{"formula": "cubic ZnTe", "xc": "optB86b-vdW", "remark": "without LO-TO splitting", "highest phonon wavenumber at q = 0 (without LO–TO splitting) [cm^-1]": 175, "experiment": "highest zone-centre phonon 177 cm⁻¹ (zinc blende, single crystal, 300 K, off-resonance Raman)"}
{"formula": "AlTa4C3 MAX phase", "xc": "vdW-DF2", "remark": "without LO-TO splitting", "highest phonon wavenumber at q = 0 (without LO–TO splitting) [cm^-1]": 652, "experiment": "highest zone-centre phonon 685 cm⁻¹ (α, highest Raman-active mode, E1g, Raman spectroscopy)"}
{"formula": "ZrS3", "sg": "P21/m", "xc": "revPBE+D3", "remark": "without LO-TO splitting", "highest phonon wavenumber at q = 0 (without LO–TO splitting) [cm^-1]": 512, "experiment": "highest zone-centre phonon 529 cm⁻¹ (298 K, Ag mode, Raman)"}
{"formula": "hcp Mg", "xc": "DFT (LDA)", "remark": "without LO-TO splitting", "highest phonon wavenumber at q = 0 (without LO–TO splitting) [cm^-1]": 258, "experiment": "highest zone-centre phonon 7.23 THz (hcp, 290 K, Γ3+ mode, from force-constant fit to measured phonon data)"}
{"formula": "orthorhombic YFeO3", "sg": "Pnma", "xc": "vdW-DF3-opt2", "remark": "without LO-TO splitting", "highest phonon wavenumber at q = 0 (without LO–TO splitting) [cm^-1]": 557}
{"formula": "RuO2", "sg": "P42/mnm", "xc": "B3LYP", "remark": "without LO-TO splitting", "highest phonon wavenumber at q = 0 (without LO–TO splitting) [cm^-1]": 756, "experiment": "highest zone-centre phonon 716 cm⁻¹ (rutile, single crystal, B2g, highest of Raman-active modes only, Raman scattering)"}
{"formula": "CdCl2", "sg": "R-3m, #166", "xc": "AM05", "remark": "it relaxed far from the starting structure; without LO-TO splitting", "highest phonon wavenumber at q = 0 (without LO–TO splitting) [cm^-1]": 218}
{"formula": "monoclinic VLaO4", "xc": "BEEF-vdW", "remark": "without LO-TO splitting", "highest phonon wavenumber at q = 0 (without LO–TO splitting) [cm^-1]": 856, "experiment": "highest zone-centre phonon 882 cm⁻¹ (single crystal, polarized Raman)"}
{"formula": "chalcopyrite ZnGeP2", "sg": "I-42d", "xc": "revPBE", "remark": "without LO-TO splitting", "highest phonon wavenumber at q = 0 (without LO–TO splitting) [cm^-1]": 366, "experiment": "highest zone-centre phonon 399 cm⁻¹ (optical phonon spectroscopy)"}
{"formula": "NaCl-type NaI", "xc": "BLYP", "remark": "without LO-TO splitting", "highest phonon wavenumber at q = 0 (without LO–TO splitting) [cm^-1]": 82, "experiment": "NaI (Fm-3m): highest zone-centre phonon 115 cm⁻¹ (film, far-infrared transmission)"}
{"formula": "delafossite CuGaO2", "sg": "R-3m", "xc": "LAK", "remark": "without LO-TO splitting", "highest phonon wavenumber at q = 0 (without LO–TO splitting) [cm^-1]": 703, "experiment": "highest zone-centre phonon 729 cm⁻¹ (rhombohedral delafossite, Raman spectroscopy)"}
{"formula": "spinel CdCr2O4", "sg": "Fd-3m", "xc": "optB86b-vdW", "remark": "without LO-TO splitting", "highest phonon wavenumber at q = 0 (without LO–TO splitting) [cm^-1]": 657, "experiment": "highest zone-centre phonon 647 cm⁻¹ (cubic spinel, single crystal, 290 K, Raman scattering)"}
{"formula": "B1 CaS", "xc": "r2SCAN-L", "remark": "without LO-TO splitting", "highest phonon wavenumber at q = 0 (without LO–TO splitting) [cm^-1]": 231, "experiment": "highest zone-centre phonon 229 cm⁻¹ (single crystal, infrared reflection)"}
{"formula": "scheelite-type WSrO4", "xc": "r2SCAN+D3", "remark": "without LO-TO splitting", "highest phonon wavenumber at q = 0 (without LO–TO splitting) [cm^-1]": 936, "experiment": "highest zone-centre phonon 921 cm⁻¹ (room-temperature Raman scattering)"}
{"formula": "rock salt YbTe", "xc": "PET-OMat, harmonic, on a structure that the potential relaxed and DFT didn't", "remark": "without LO-TO splitting", "highest phonon wavenumber at q = 0 (without LO–TO splitting) [cm^-1]": 146, "experiment": "zone-centre TO phonon 98 cm⁻¹ (IR)"}
{"formula": "diamond-cubic Ge", "sg": "Fd-3m", "xc": "hybrid DFT (HSE06)", "remark": "without LO-TO splitting", "highest phonon wavenumber at q = 0 (without LO–TO splitting) [cm^-1]": 303, "experiment": "highest zone-centre phonon 301 cm⁻¹ (Raman spectroscopy)"}
{"formula": "Li2GeO3", "sg": "Cmc2_1, #36", "xc": "vdW-DF3-opt2", "remark": "without LO-TO splitting", "highest phonon wavenumber at q = 0 (without LO–TO splitting) [cm^-1]": 782}
{"formula": "scheelite-type CaMoO4", "sg": "I41/a", "xc": "vdW-DF-cx", "remark": "without LO-TO splitting", "highest phonon wavenumber at q = 0 (without LO–TO splitting) [cm^-1]": 871, "experiment": "highest zone-centre phonon 880 cm⁻¹ (scheelite, powder, Raman)"}
{"formula": "rutile SnO2", "sg": "P42/mnm", "xc": "BLYP", "remark": "without LO-TO splitting", "highest phonon wavenumber at q = 0 (without LO–TO splitting) [cm^-1]": 681, "experiment": "highest zone-centre phonon 781 cm⁻¹ (Raman)"}
{"formula": "rock-salt PbTe", "sg": "Fm-3m", "xc": "optB86b-vdW", "remark": "without LO-TO splitting", "highest phonon wavenumber at q = 0 (without LO–TO splitting) [cm^-1]": 41, "experiment": "highest zone-centre phonon 31.69 cm⁻¹ (300 K, zone-centre TO phonon)"}
{"formula": "rutile ZnF2", "sg": "P4_2/mnm, #136", "xc": "vdW-DF-cx", "remark": "without LO-TO splitting", "highest phonon wavenumber at q = 0 (without LO–TO splitting) [cm^-1]": 502, "experiment": "highest zone-centre phonon 522 cm⁻¹ (rutile, B2g Raman)"}
{"formula": "rock-salt LiBr", "sg": "Fm-3m", "xc": "PBE+D3", "remark": "without LO-TO splitting", "highest phonon wavenumber at q = 0 (without LO–TO splitting) [cm^-1]": 186, "experiment": "LiBr (Fm-3m): highest zone-centre phonon 170 cm⁻¹ (film, far-infrared transmission)"}
{"formula": "zircon-type ScPO4", "xc": "r2SCAN+D3", "remark": "without LO-TO splitting", "highest phonon wavenumber at q = 0 (without LO–TO splitting) [cm^-1]": 1089}
{"formula": "chalcopyrite GaCuS2", "sg": "I-42d, #122", "xc": "r2SCAN-L", "remark": "without LO-TO splitting", "highest phonon wavenumber at q = 0 (without LO–TO splitting) [cm^-1]": 350, "experiment": "highest zone-centre phonon 372 cm⁻¹ (chalcopyrite, Raman spectroscopy)"}